| formula | space group | system | theory | remark | maximum zone-center phonon frequency (no LO-TO splitting) [1/cm] | experiment |
|---|---|---|---|---|---|---|
| CdI2-type TiTe₂ | - | +1.5% uniaxial strain along [1-100], other dimensions held | HSE06+D3(BJ) | without LO-TO splitting | 309 | - |
| cubic W₃Ru | #223 | - | DFT (PBEsol) | without LO-TO splitting | 262 | - |
| tetragonal LaCuOS | #129 | at 5 GPa | DFT (r2SCAN) | without LO-TO splitting | 485 | - |
| Cr3WSb8 | P422 | - | DFT (PBEsol) | without LO-TO splitting | 230 | - |
| tetragonal ordered BeS₀.₅Se₀.₅ | #115 | - | PET-OMat-S+D3(BJ) (machine-learned potential) | without LO-TO splitting | 642 | - |
| tetragonal SrMgSb | #139 | on the lattice of CaMgSb | hybrid DFT (HSE06) | without LO-TO splitting | 261 | - |
| monoclinic InAl₇N₅AsP₂ | #6 | -1% uniaxial strain along [010] | DFT (r2SCAN) | without LO-TO splitting | 726 | - |
| SiNH6F | R3m | - | r2SCAN+D3(BJ) | without LO-TO splitting | 2941 | - |
| rhombohedral LuTeF | #166 | - | PET-MAD-S 1.6 (machine-learned potential) | without LO-TO splitting | 422 | - |
| chalcopyrite CuGaSe₂ | - | +2.25% biaxial strain in the (110) plane, other dimensions held | DFT (PBEsol) | without LO-TO splitting | 228 | unstrained CuGaSe2 (chalcopyrite, I-42d): highest zone-centre phonon = 273 cm⁻¹ (single crystal, E mode, Raman) |
| tetragonal AuCuAl₂Te₄ | #121 | - | PET-OMAD-S+D3(BJ) (machine-learned potential) | without LO-TO splitting | 343 | - |
| tetragonal NbPt₄ | #87 | - | hybrid DFT (HSE06) | without LO-TO splitting | 171 | - |
| hexagonal Gd₂O₃ | #164 | -1.2% biaxial strain in the (10-10) plane | rigid-ion Morse (force field) | without LO-TO splitting | 494 | unstrained Gd2O3 (Ia-3): highest zone-centre phonon = 569 cm⁻¹ (powder, Raman) |
| AuBO2 | Fmmm | - | HSE12s | without LO-TO splitting | 1257 | - |
| orthorhombic Ga₃AlAs₃N | #25 | - | PET-OMat-S (machine-learned potential) | without LO-TO splitting | 475 | - |
| monoclinic AgCdAlS₃ | #8 | - | SevenNet-0 (machine-learned potential) | without LO-TO splitting | 436 | - |
| Hg5Se2Te3 | R3m | - | MACE-MPA-0+D3(BJ) (machine-learned potential) | without LO-TO splitting | 156 | - |
| Al4N3P | Cm | +1.5% shear strain between [010] and [100] | DFT (r2SCAN) | without LO-TO splitting | 661 | - |
| tetragonal LuZrZnCd | #139 | - | DFT (PBEsol) | without LO-TO splitting | 195 | - |
| tetragonal Al₂Pd₃Zn | #123 | on the lattice of Mg2Pd3Zn | DFT (PBEsol) | without LO-TO splitting | 269 | - |
| hexagonal HfCu₂ | #191 | +2.25% biaxial strain in the (0001) plane | DFT (LDA) | without LO-TO splitting | 227 | - |
| cubic Co₂Si | #225 | -2% biaxial strain in the (001) plane | PET-OMat-S (machine-learned potential) | without LO-TO splitting | 437 | - |
| Pt2Al | Cmc21 | on the lattice of Ni2Al | DFT (PBEsol) | without LO-TO splitting | 540 | - |
| tetragonal Au₂CuZn | #123 | - | DFT (LDA) | without LO-TO splitting | 184 | - |
| tetragonal GaAl₂P₂As | #119 | - | GFN1-xTB (tight binding) | without LO-TO splitting | 400 | - |
| B20-type MnGe | - | - | hybrid DFT (HSE06) | doubtful; without LO-TO splitting | 212 | - |
| cubic Zr₆GaSi | #200 | - | DFT (PBEsol) | without LO-TO splitting | 242 | - |
| orthorhombic MgCuO₂ | #67 | -3% uniaxial strain along [010] | DFT (r2SCAN) | without LO-TO splitting | 615 | - |
| Mn3Ge | I4/mmm | +0.5% biaxial strain in the (100) plane | DFT (PBEsol) | not the ground state; without LO-TO splitting | 316 | - |
| SnMgSe2 | P63mc | -0.8% uniaxial strain along [1-100] | rVV10 | without LO-TO splitting | 294 | - |
| tetragonal Hf₂ZnCu | #123 | - | DFT (PBEsol) | without LO-TO splitting | 170 | - |
| tetragonal Cs₄KCuO₂Te | #123 | - | r2SCAN+D4 | without LO-TO splitting | 608 | - |